DFT results

crystal & space group & case & method & remark & result & observed \\
\hline
Sc2Ge2S5 & P-3m1 & - & HSE03 & - & computed smallest valence-to-conduction band gap at the same k-point 1.236 eV & - \\
VPtS₂Se₂ & P2/m & - & LDA & - & DOS near E_F (about ±0.2 eV) 0.498 states/eV per atom; spin polarization ratio near the Fermi energy 63.63 %; maximum spin magnetic moment on a single atom 1.117 Bohr magnetons & - \\
Li2PdIn & F-43m & on the lattice of Li2PdAl & PET-MAD-S 1.6 (machine-learned potential) & - & lowest q = 0 optical phonon frequency ν_opt (minus sign if imaginary) 183.0 cm-1 & - \\
MnRuCo₂Pb₂ & P-3m1 & - & GGA-PBE & - & V/N 15.9 Å³/atom & - \\
GaB₃N₂P₂ & P-6m2 & - & rVV10 & doubtful: the gap is so narrow that the bands may be crossed or inverted & computed smallest valence-to-conduction band gap at the same k-point 0.079 eV & - \\
CdZn₄S₅ & R3m & uniaxial strain ∥ [0001]: +2.25% & Stillinger-Weber (force field) & - & V/N 20.9 Å³/atom & - \\
HfTiO₄ & Pc & uniaxial strain ∥ [001]: -0.75% & PET-OMat-S (machine-learned potential) & - & energy relative to the unstrained structure 0.562 meV atom⁻¹; uniaxial stress σ (positive in tension) -2.216 GPa & - \\
BaAg2ZrTe4 & Cmm2 & - & GGA-PBE & - & CBM effective mass 0.51 m_0 & - \\
CsCd4As3 & P4/mmm & - & GGA-PBEsol & - & computed band gap E_g 0.16 eV & - \\
AlSb & F-43m & +1% uniaxial strain along [111], other dimensions held & GW (G0W0@PBE) & doubtful: the k-points may have missed a band edge, or a crossing of bands & computed band gap E_g 1.69 eV & unstrained AlSb (zincblende, F-43m): band gap 1.6 eV (0 K) \\
La₃FeAl₂O₉ & P4/mmm & biaxially strained by +1.6% in the (001) plane & GGA-PBEsol & doubtful & maximum spin magnetic moment on a single atom 2.102 Bohr magnetons & - \\
Ga₇P₄As₃ & R3m & - & LAK & - & computed smallest valence-to-conduction band gap at the same k-point 1.739 eV & - \\
Zn₃S₂Se & P3m1 & biaxially strained by -1.5% in the (0001) plane & GGA-PBEsol & - & V/N 19.8 Å³/atom & - \\
pyrite-type GeO₂ & - & under 12 GPa pressure & rigid-ion Morse (force field) & without LO-TO splitting & highest Γ-point phonon frequency 953 cm-1 & GeO2 (rutile-type, P42/mnm) at ambient pressure: highest zone-centre phonon 873 cm⁻¹ (300 K, micro-Raman spectroscopy) \\
Fe₃CoPt₃Ni₅ & Pmm2 & - & GGA-PBEsol & - & E_form -0.15 eV/atom & - \\
Ga₇PAs₅Sb & R3m & - & GFN1-xTB (tight binding) & - & incompressibility 58 GPa & - \\
GeSe & - & nanosheet, uniaxially strained by +0.8% along a shortest lattice vector & GGA-PBEsol & - & computed smallest valence-to-conduction band gap at the same k-point 0.870 eV & - \\
TiNb7N8 & Pmmm & - & GGA-PBEsol & - & unit cell dimension a 3.081 Å; lattice parameter b 6.179 Å; length of lattice vector c 8.701 Å; ρ 8.123 g/cc; ⟨d_NN⟩ 2.158 Å & - \\
SnPtSe4 & P2/m & - & PBE+D3(BJ) & doubtful & DOS near E_F (about ±0.2 eV) 0.090 states/eV per atom & - \\
δ′-Ti₂N & I4₁/amd & biaxially strained by +1% in the (001) plane & GGA-PBEsol & - & V/N 12.5 Å³/atom & unstrained Ti2N (I41/amd): volume 12.58 Å³/atom (diffraction) \\
BaIn2P2 & P63/mmc & - & RPBE & without LO-TO splitting & highest Γ-point phonon frequency 252 cm-1 & - \\
K₂Mn₂O₃ & P2₁/c & biaxially strained by -2.25% in the (100) plane & GGA-PBE & - & longest O bond length in the first coordination shell 2.140 Å; ε_⊥ (normal to the (100) plane) 2.396 % & - \\
As₄Se₄BrClI₂ & - & nanosheet, uniaxially strained by +2.25% along a shortest lattice vector & HSEsol & - & computed smallest valence-to-conduction band gap at the same k-point 1.988 eV & - \\
Pb2ZrHfO6 & P4/mmm & - & SevenNet-l3i5 (machine-learned potential) & without LO-TO splitting & highest Γ-point phonon frequency 721 cm-1 & - \\